MACE-MPA-0 (machine-learned potential) gives CuAl2-type Cr2B a formation energy from the elements of -0.38 eV per atom.

HSE06 gives Y2Pd3Pt3Si (space group P1) (remark: doubtful: it includes the strain energy of another functional's geometry) a formation energy from the elements of -1.20 eV per atom.

In the lab, BiSCl (Pnma) shows a formation enthalpy of -208 kJ/mol (give or take 0.023, at 298 K, from decomposition pressures). r2SCAN+D3(BJ) gives demicheleite-(Cl) (BiSCl) (space group Pnma) a formation energy from the elements of -0.84 eV per atom.

r2SCAN gives Be2Zn5Hg3Te10 (space group Pm) a formation energy from the elements of -0.39 eV per atom.

BLYP+D3(BJ) gives CsLiTeBr2Cl4 (space group C2) a formation energy from the elements of -1.48 eV per atom.

PBEsol gives HfTi3Ta4Cr4 (space group P2/m) a formation energy from the elements of 0.04 eV per atom.

r2SCAN+SOC predicts that Ga3AlN2As2 (space group Cm) (remark: doubtful: it includes the strain energy of another functional's geometry) has a formation energy from the elements of -0.31 eV per atom.

vdW-DF-cx predicts that IrCo2Ni (space group P4/mmm) (remark: doubtful: it includes the strain energy of another functional's geometry) has a formation energy from the elements of 0.05 eV per atom.